First-principles data

## MnN3Na4 [C2/m, #12]
r²SCAN results
mean atomic volume: 18.1 Å³/atom

## BiO(PO4) [C2/c]
r²SCAN results
mean atomic volume: 13.7 Å³/atom

## Cs5Pt4Tl [P-42m, #111]
r²SCAN results
mean atomic volume: 51.6 Å³/atom

## CaLaNi10H [Cmmm]
r²SCAN results
mean atomic volume: 12.8 Å³/atom

## Cl9Cs3Fe2 [P-3m1, #164]
r2SCAN+U+rVV10 results
mean atomic volume: 27.5 Å³/atom
measured: Cl9Cs3Fe2 (P63/mmc): volume 28.79 Å³/atom (diffraction)

## BO5YZr [C2/c, #15]
PBE results
mean atomic volume: 11.7 Å³/atom

## As4Li3Mn4 [P-42m, #111]
r²SCAN results
mean atomic volume: 19.3 Å³/atom

## calcite LuBO3 [R-3c]
r2SCAN+U results
mean atomic volume: 11.3 Å³/atom
measured: volume 11.31 Å³/atom (diffraction)